Computed values

crystal & symmetry & case & experiment & theory & remark & result \\
\hline
B2 W0.5Mo0.5 & - & under biaxial strain of +2% in the (001) plane & - & DFT (r2SCAN) & - & atomic volume 16 Å³ per atom \\
Ni4CoAl5 & P4/mmm & - & - & DFT (r2SCAN) & - & atomic volume 12 Å³ per atom \\
La2FeRhO6 & R-3 & - & - & SCAN & doubtful & electron band mass 0.88 m_0 \\
AlB4Sb3As2 & R3m & +2.25% uniaxial strain parallel to [11-20] & - & DFT (r2SCAN) & doubtful: the cells may differ in a second way, such as a distortion that only some of them made, so their differences needn't come from the stated change & DOS within ~0.2 eV of EF 0.228 states/eV per atom \\
ZrO2 & Pca21 & +3% shear deformation between [010] and [100] & unstrained ZrO2 (monoclinic, P21/c): smallest direct gap = 5.3 eV (electron energy loss spectroscopy) & DFT (r2SCAN) & - & calculated direct band gap 4.487 eV \\
RuWPtAl & F-43m & - & - & DFT (LDA) & - & DOS within ~0.2 eV of EF 1.142 states/eV per atom; average Fermi velocity 2.137 10⁵ m/s \\
spinel CdIn2O4 & Fd-3m & at 4 GPa & CdIn2O4 (Fd-3m) at ambient pressure: volume = 13.75 Å³/atom (diffraction) & SevenNet-l3i5 (machine-learned potential) & - & atomic volume 14 Å³ per atom \\
HfTiNbGa & P4mm & - & - & DFT (PBEsol) & - & second-order elastic constant C13 102.1 GPa; second-order elastic constant C33 172.5 GPa; second-order elastic constant C44 67.61 GPa; Poisson's ratio (Hill) 0.339 \\
Mg3Hg2ZnTe6 & Cm & - & - & MACE-MPA-0 (machine-learned potential) & without LO-TO splitting & highest Γ-point phonon frequency 246 1/cm \\
ZnCoO2 & Pmmm & - & - & LDA+U & doubtful & electron band mass 0.88 m_0 \\
ordered Sn0.2Si0.8 & I-4m2 & under biaxial strain of -1% in the (001) plane & - & GFN1-xTB (tight binding) & - & atomic volume 23 Å³ per atom \\
PuRh3 & Pm-3m & +1.2% biaxial strain in the (111) plane & unstrained PuRh3 (AuCu3 type, Pm-3m): band gap = 0 eV (metallic, no gap) & DFT (PBEsol) & - & calculated Eg 0.0 eV \\
TaWMoN3 & R3 & -0.75% uniaxial strain parallel to [0001] & - & OFR2 & - & DOS within ~0.4 eV of EF 0.425 states/eV per atom \\
LiAg2F4 & Fd-3m & - & - & WC & doubtful: it includes the strain energy of another functional's geometry & enthalpy of formation -1.4 eV per atom \\
ordered In0.25Sc0.75N & R3m & under biaxial strain of +3.6% in the (0001) plane & - & hybrid DFT (HSE06) & - & calculated direct band gap 2.696 eV \\
TiRuCo2Si5 & P3m1 & - & - & DFT (PBEsol) & - & atomic volume 14 Å³ per atom \\
ordered Cd0.25Hg0.75S & P-43m & - & - & DFT (PBEsol) & - & atomic volume 25 Å³ per atom \\
c-TiS2 & - & under uniaxial strain of -2.4% in the [001] direction, other dimensions fixed & TiS2 (P-3m1): band gap = 0.3 eV (give or take 0.1, an indirect gap, at an unstated temperature, by angle-resolved photoemission, on a nearly stoichiometric sample) & DFT (r2SCAN) & - & calculated Eg 0.0 eV \\
HfZr5C3N3 & Cm & - & - & PET-MAD-S 1.6 (machine-learned potential) & - & compression modulus 220 GPa \\
Na2BeGeAs2 & P3m1 & - & - & DFT (PBEsol) & - & lowest ω_opt(Γ) (< 0 if imaginary) 41.41 1/cm; energy at which optical absorption first reaches 10 per micrometre 1.691 eV; reflectance (589 nm) 43.50 %; real refractive index (589 nm) 4.479; 589 nm extinction coefficient 1.299; real refractive index (193 nm) 1.056 \\
W3Mo4 & I4/mmm & - & - & hybrid DFT (HSE06) & - & atomic volume 16 Å³ per atom \\
H8Mn3P2O12 & P21/c & - & - & hybrid DFT (HSE06) & not the ground state & atomic volume 9 Å³ per atom \\
Au3PSe4 & Pmn21 & - & - & DFT (PBEsol) & - & mass per unit volume 8.348 g cm⁻³; avg. NN distance rNN 2.385 angstrom; cell parameter a 7.856 angstrom; unit-cell parameter b 7.198 angstrom; length of lattice vector c 6.598 angstrom; Au-site bond length averaged over the 6 nearest neighbours 2.772 angstrom \\
Sr2BiSbO6 & R-3 & at 4 GPa & - & N12 & - & directionally averaged hole effective mass (harmonic mean) 1.139 m_0 \\